[DFT-PBEsol] Ge2Sn3 (R3m), +4.5% biaxial strain in the (0001) plane: mean atomic volume = 31.9 Å³ per atom
[DFT-HSE06] TiV2WN4 (P3m1): ΔHf = -1.13 eV/atom
[r²SCAN+rVV10] BSe (R-3m), -1% biaxial strain in the (0001) plane: energy relative to the unstrained structure = 3.048 meV/atom, average in-plane normal stress (+ tensile, − compressive) = -3.010 GPa
[DFT (LDA)] KNbO3 (P4mm): mean atomic volume = 12.4 Å³ per atom [experiment: volume = 12.98 Å³/atom (diffraction)]
[DFT-PBEsol] Hg4Zn3Se2Te5 (R3m): mean atomic volume = 30.0 Å³ per atom
[vdW-DF-C09] TaAu3Zn2 (P4/mmm): theoretical energy band gap = 0.00 eV
[PET-OMAD-S+D3(BJ) (machine-learned potential)] wurtzite ZnS (P63mc), -1.5% uniaxial strain along [1-100]: energy relative to the unstrained structure = 1.253 meV/atom, applied uniaxial stress (σ > 0 for tension) = -1.419 GPa
[DFT (LDA)] Ta2Ru2VN5 (P-6m2) (remark: doubtful: it includes the strain energy of another functional's geometry): ΔHf = -0.66 eV/atom
[DFT (LDA)] La2RuSe (P4/mmm): theoretical energy band gap = 0.00 eV
[revPBE0] Hf3ZrO8 (P1): theoretical energy band gap = 6.56 eV
[rVV10] BCl3 (P63/m), at 1 GPa: lowest optical phonon frequency at Γ (imaginary shown as negative) = 54.52 1/cm
[DD-RSH-CAM] CdPb2S3 (Immm), +1.6% biaxial strain in the (001) plane, other dimensions held: theoretical energy band gap = 1.17 eV
[DFT-PBEsol] BaNiO3 (P63mc), +1% biaxial strain in the (0001) plane: ε⊥ (normal to the (0001) plane) = -0.253 %
[r²SCAN+D3(BJ)] KNaCdSe2 (I-4m2): ε(0) = 13.3
[DFT-r2SCAN] BaCdO2 (R-3m): me* = 0.30 m_0
[DFT-PBEsol] VNi8 (I4/mmm): lowest optical phonon frequency at Γ (imaginary shown as negative) = 184.7 1/cm
[DFT-PBEsol] Mg5S2Te3 (I-4m2), +3.6% shear strain between [110] and [001]: energy relative to the unstrained structure = 2.056 meV/atom, shear stress σs = 0.646 GPa
[DFT-HSE06] ZrV5W2 (I4/mmm): mean atomic volume = 14.7 Å³ per atom
[DFT-PBEsol] CuAlSeS (Cc): polycrystalline longitudinal sound velocity = 5.417 km s⁻¹, transverse wave speed cT in a polycrystalline solid = 2.769 km s⁻¹, Debye temperature ΘD from the average sound velocity = 342.7 K
[rVV10] 1T-TiTe2 (P-3m1), +1% uniaxial strain along [1-100]: lowest optical phonon frequency at Γ (imaginary shown as negative) = 95.04 1/cm
[DFT-r2SCAN] InGaZnO4 (R3m), -1% uniaxial strain along [0001] (remark: doubtful): κL along the c axis at room temperature = 17.29 W/m·K
[DFT-r2SCAN] NaSrAs (F-43m): lattice constant a = 7.198 angstrom, mass density = 3.304 g/cm^3, nearest-neighbor distance averaged over all atoms = 3.117 angstrom, average distance between Sr and its 4 nearest neighbours = 3.117 angstrom
[MACE-MPA-0+D3(BJ) (machine-learned potential)] SrBi2SnO6 (R3), at 4 GPa: mean atomic volume = 15.0 Å³ per atom
[rev-vdW-DF2] Fe2Ta2TeSe5 (Pm) (remark: not the ground state): electronic density of states near the Fermi level (within about 0.4 eV) = 0.646 states/eV per atom, spin polarization ratio near the Fermi energy = -30.52 %, largest single-site spin moment (m_max) = 2.353 μB
[DFT-PBEsol] tetragonal LaVO4 (I41/amd) (remark: without LO-TO splitting): highest phonon wavenumber at q = 0 (without LO–TO splitting) = 869 1/cm [experiment: LaVO4 (P21/c): highest zone-centre phonon = 882 cm⁻¹ (single crystal, polarized Raman)]
[DFT-HSE06] ZrPd (P4/nmm), on the lattice of TaPd: electronic density of states near the Fermi level (within about 0.2 eV) = 0.539 states/eV per atom
[DFT-PBEsol] SnGe8Pb3 (Pmm2): mean atomic volume = 28.0 Å³ per atom
[DFT-PBEsol] Na2Ti2O5 (C2/m) (remark: without LO-TO splitting): highest phonon wavenumber at q = 0 (without LO–TO splitting) = 899 1/cm
[DFT-HSE06] Ba2CoAgC (P4/mmm), at 6 GPa: electronic density of states near the Fermi level (within about 0.2 eV) = 0.452 states/eV per atom
[DFT-r2SCAN] InGaAlAs3 (Cm): theoretical energy band gap = 1.04 eV
[DFT-r2SCAN] CsOsF6 (R-3m): largest single-site spin moment (m_max) = 1.675 μB
[SevenNet-0 (machine-learned potential)] Mn2Fe2HfZrSi4 (C222) (remark: doubtful: it relaxed to a cell whose proportions differ from the given one's by over 8%; without LO-TO splitting): highest phonon wavenumber at q = 0 (without LO–TO splitting) = 501 1/cm